Simulation summary

Formula; Symmetry; System; Functional; Remark; Result; expt.
wurtzite cadmium telluride; -; +0.75% shear deformation between [0001] and [11̄00]; PBE; -; "average nearest-neighbor distance 2.854 Å; shortest Te–X distance (X in the first shell) 2.854 Å; d_max from Te to its first coordination shell 2.861 Å"; -
cubic boron arsenide; F4̄3m, cubic; -; PET-MAD-S 1.6 (machine-learned potential); -; formation energy from the elements -0.1 eV atom⁻¹; -
In₂GeSiO₇; Cm, monoclinic; ε_biax = +3.6% in the (001) plane; PBEsol; -; volume per atom 13 Å^3/atom; -
AlCu2InO4; P2/m; -; PBE; -; incompressibility 141 GPa; -
SnPt₃SSe₇; P3m1, trigonal; -; r2SCAN+D3(BJ)-ATM; -; density of states within about 0.4 eV of the Fermi energy 0.164 states/eV per atom; -
IrIn₆Sn₂O₈ (iridium indium tin oxide); Fm3̄m, cubic; -; PBE; -; "mass per unit volume 7.353 g/cm^3; average nearest-neighbor distance 2.182 Å; cell parameter a 10.40 Å; average distance from the Sn site to its 4 nearest neighbors 2.057 Å"; -
gamma-lithium metaborate; -; -; LAK; -; calculated lowest direct band-gap energy E_dir 8.446 eV; LiBO2 (P21/c): optical gap = 7.56 eV (vacuum-UV transmission cutoff)
corundum-type indium sulfide; -; ε_biax = +2% in the (101̄0) plane; PBE0@PBE; doubtful: the step to a band edge, which was taken from another method's bands, may not hold here; calculated lowest direct band-gap energy E_dir 1.651 eV; unstrained In2S3 (β, I41/amd): smallest direct gap = 2.03 eV (300 K, optical)
wurtzite InP; P63mc; +4.5% shear strain between [11-20] and [1-100]; PET-OMat-S (machine-learned potential); without LO-TO splitting; ω_max(Γ) 312 1/cm; unstrained InP (zinc blende, F-43m): highest zone-centre phonon = 305 cm⁻¹ (single crystal, 300 K, Raman scattering)
Pb₅S₃Te₂; I4/mmm, tetragonal; -; PET-MAD-S 1.6 (machine-learned potential); without LO-TO splitting; ω_max(Γ) 218 1/cm; -
AgBiCl₄ (silver bismuth chloride); -; two-dimensional (2D) nanosheet, εxx = +4%, other strain components zero, x ∥ shortest lattice vector; PBE; doubtful; hole effective mass (harmonic mean over directions) 1.700 mₑ; -
Hf₅Nb₂N₇ (hafnium niobium nitride); C2/m, monoclinic; -; PBE; -; formation energy from the elements -1.5 eV atom⁻¹; -
TaNbCo4; P-6m2; +0.8% biaxial strain in the (0001) plane; PBE; -; "cell parameter a 4.805 Å; lattice parameter c 7.683 Å; mass per unit volume 11.02 g/cm^3; average nearest-neighbor distance 2.503 Å; shortest Ta–X distance (X in the first shell) 2.764 Å; d_max from Ta to its first coordination shell 2.940 Å"; -
D022 VPt3; I4/mmm; -2% uniaxial strain along [110]; PET-OMat-S (machine-learned potential); -; "strain energy per atom 6.016 meV/atom; uniaxial normal stress (compression negative) -6.748 GPa"; -
LaGe2TaO6; C2/m; -; PBEsol; -; formation energy from the elements -2.3 eV atom⁻¹; -
2H-indium arsenide; -; ε_biax = -0.5% in the (112̄0) plane; r2SCAN+D4; -; calculated band gap Eg 0.2 eV; InAs (wurtzite, P63mc): band gap = 0.48 eV (nanostructure, 10 K, polarized photocurrent spectroscopy)
GaAlN₂ (gallium aluminum nitride); P3m1, trigonal; ε_biax = +2.4% in the (0001) plane; PBEsol; -; lattice strain perpendicular to the (0001) planes -1.281 %; -
ZrSi₅N₈; Pm, monoclinic; -2.4% (100) biaxial strain, out-of-plane dimension fixed; GFN1-xTB (tight binding); -; "strain energy per atom 15.76 meV/atom; mean in-plane stress σ∥ (positive = tensile) -8.932 GPa"; -
BiSbSe₃; -; two-dimensional (2D) nanosheet, +4.8% equibiaxial in-plane strain; LDA; without LO-TO splitting; ω_max(Γ) 180 1/cm; -
GaScO3; R-3c; -; r²SCAN; -; minimum optical phonon frequency ω_min at the Γ point (imaginary modes negative) -89.24 1/cm; -
RhCoAs (rhodium cobalt arsenide); Pnma, orthorhombic; +2.4% uniaxial deformation along [010]; PBE; -; calculated band gap Eg 0.0 eV; -
cubic lead titanate; -; starting from the Pm-3m structure; SevenNet-l3i5 (machine-learned potential); -; volume per atom 13 Å^3/atom; PbTiO3 (P4mm): volume = 12.63 Å³/atom (diffraction)
WMoGe₂Si₂; Cm, monoclinic; -; AM05; -; density of states within about 0.4 eV of the Fermi energy 0.176 states/eV per atom; -
PtInAl; F-43m; +1.2% biaxial strain in the (001) plane; PBE; -; volume per atom 20 Å^3/atom; -